{"formula": "ZnIn6SnN8", "sg": "P-42m", "xc": "PET-OMat-S (machine-learned potential)", "remark": "without LO-TO splitting", "highest phonon wavenumber at q = 0 (without LO–TO splitting) [cm⁻¹]": 593}
{"formula": "Mg2SnS3", "sg": "P-3m1", "xc": "DFT (LDA)", "remark": "without LO-TO splitting", "highest phonon wavenumber at q = 0 (without LO–TO splitting) [cm⁻¹]": 349}
{"formula": "PdIn", "sg": "P6/mmm", "xc": "PET-OMat-S (machine-learned potential)", "atomic volume [Å^3/atom]": 21}
{"formula": "ScHfRu2", "sg": "Immm", "xc": "hybrid DFT (HSE06)", "calculated Eg [eV]": 0.0}
{"formula": "Ti2NbGe2Si4", "sg": "C222", "xc": "rVV10", "mean density of states in a window of roughly ±0.2 eV centred on EF [states/eV per atom]": 0.333}
{"formula": "Si3C", "sg": "R3m", "case": "at 7.5 GPa", "xc": "hybrid DFT (HSE06)", "calculated Eg [eV]": 0.0}
{"formula": "FrK4Br5", "sg": "Immm", "xc": "DFT-PBEsol", "min. optical phonon freq. at Γ (imag. as negative) [cm⁻¹]": 23.41}
{"formula": "silver zinc phosphate (AgZnPO4)", "sg": "I-4", "xc": "SevenNet-0 (machine-learned potential)", "min. optical phonon freq. at Γ (imag. as negative) [cm⁻¹]": 61.58}
{"formula": "MgRh5", "sg": "P-62m", "case": "+2% (0001) biaxial strain, out-of-plane dimension fixed", "xc": "MACE-MPA-0 (machine-learned potential)", "remark": "without LO-TO splitting", "highest phonon wavenumber at q = 0 (without LO–TO splitting) [cm⁻¹]": 257}
{"formula": "Cu6Al2B", "sg": "Fm-3m", "xc": "DFT (r2SCAN)", "mean density of states in a window of roughly ±0.2 eV centred on EF [states/eV per atom]": 0.279}
{"formula": "In6N3PAs2", "sg": "P31m", "case": "under 2 GPa pressure", "xc": "DFT-PBEsol", "mean density of states in a window of roughly ±0.4 eV centred on EF [states/eV per atom]": 0.153}
{"formula": "ScCd3AlO6", "sg": "R3m", "case": "on the lattice of ScZn3AlO6", "xc": "DFT (r2SCAN)", "min. optical phonon freq. at Γ (imag. as negative) [cm⁻¹]": -99.14, "average electronic part of the relative permittivity": 4.234, "static refractive index n(0) averaged over directions": 2.058}
{"formula": "Hf2ZrN2", "sg": "R-3m", "xc": "DFT (r2SCAN)", "intrinsic resistivity at 300 K [μΩ-cm]": 33}
{"formula": "CoAsO4", "sg": "C2/m", "case": "(100)-plane biaxial strain: +1.2%", "xc": "r2SCAN+rVV10", "calculated direct band gap [eV]": 1.944}
{"formula": "nickel thiogallate (NiGa2S4)", "sg": "C2/m", "case": "uniaxial [010] strain of -3%", "xc": "rVV10", "highest Gamma-point phonon wavenumber of the calculated cell [cm⁻¹]": 410.6, "maximum site-projected spin moment [Bohr magnetons]": 1.190, "energy difference ΔE with respect to the unstrained lattice [meV atom⁻¹]": 6.274, "uniaxial stress σ (positive in tension) [GPa]": -3.399}
{"formula": "Ca2LaTaO6", "sg": "R-3", "xc": "DD-RSH-CAM+SOC", "calculated direct band gap [eV]": 6.886}
{"formula": "InSbS3", "sg": "Cmc2_1", "case": "uniaxial [010] strain of +1.2%", "xc": "PBEsol+D3(BJ)", "atomic volume [Å^3/atom]": 22}
{"formula": "MgZn4O5", "sg": "I-4", "xc": "DFT-PBEsol", "C13 [GPa]": 126.3, "C33 [GPa]": 165.1, "C44 [GPa]": 66.05, "Hill-averaged Poisson ratio": 0.367, "polycrystalline longitudinal sound velocity [km s⁻¹]": 6.122, "transverse acoustic velocity vT in polycrystalline form [km s⁻¹]": 2.802}
{"formula": "Po3Se2S4", "sg": "P1", "xc": "PET-MAD-S 1.6+D3(BJ) (machine-learned potential)", "bulk modulus B0 [GPa]": 25}
{"formula": "zinc-blende cadmium(II) telluride", "sg": "F-43m", "case": "under 1 GPa pressure", "lab value": "CdTe (F-43m) at ambient pressure: volume 34.01 Å³/atom (diffraction)", "xc": "AM05", "atomic volume [Å^3/atom]": 34}
{"formula": "Ca2AgAu3In2", "sg": "P-4m2", "xc": "hybrid DFT (HSE06)", "atomic volume [Å^3/atom]": 22}
{"formula": "cubic Hf3N4", "sg": "I-43d", "case": "-1.5% uniaxial strain along [110]", "lab value": "unstrained Hf3N4 (cubic (c-Hf3N4), I-43d): band gap 1.8 eV", "xc": "hybrid DFT (HSE06)", "calculated Eg [eV]": 1.9}
{"formula": "Ti3Ir2PdAl3", "sg": "P-62m", "xc": "WC", "mean density of states in a window of roughly ±0.2 eV centred on EF [states/eV per atom]": 0.378}
{"formula": "rubidium dibromoiodate (RbIBr2)", "sg": "R-3m", "xc": "r2SCAN+D3(BJ)-ATM", "ε(0)": 10}
{"formula": "Zr4Al", "sg": "I4/m", "xc": "HISS", "remark": "without LO-TO splitting", "highest phonon wavenumber at q = 0 (without LO–TO splitting) [cm⁻¹]": 237}
{"formula": "Rb2NaInF6", "sg": "I4/m", "xc": "DFT (r2SCAN)", "remark": "doubtful", "min. optical phonon freq. at Γ (imag. as negative) [cm⁻¹]": 44.92, "average electronic part of the relative permittivity": 2.091, "static refractive index n(0) averaged over directions": 1.446}
{"formula": "Hf2Zr2P", "sg": "P-3m1", "xc": "SevenNet-l3i5 (machine-learned potential)", "bulk modulus B0 [GPa]": 109}
{"formula": "LiYSe2", "sg": "R-3m", "case": "in the unit cell of LiYS2", "xc": "DFT-PBEsol", "average nearest-neighbour interatomic distance [Å]": 2.668, "average nearest-neighbor distance at the 6-coordinate Se site [Å]": 2.700}
{"formula": "calcium trisulfide (CaS3)", "sg": "Aea2", "xc": "DFT (r2SCAN)", "lattice parameter along the a axis [Å]": 6.722, "b [Å]": 7.790, "unit cell dimension c [Å]": 6.842, "theoretical density [g cm⁻³]": 2.526, "average nearest-neighbour interatomic distance [Å]": 2.275, "minimum distance from S to its nearest neighbors [Å]": 2.072}
{"formula": "NiAl4Ga", "sg": "P4/mmm", "xc": "LAK", "heat of formation [eV per atom]": -0.2}
{"formula": "PdCuSb2", "sg": "P-3m1", "xc": "DFT-PBEsol", "θD from elastic constants [K]": 236.7}
{"formula": "WMoGa", "sg": "I4mm", "case": "in the unit cell of TaMoGa", "xc": "DFT (r2SCAN)", "average nearest-neighbour interatomic distance [Å]": 2.748, "average nearest-neighbor distance at the 10-coordinate W site [Å]": 2.786}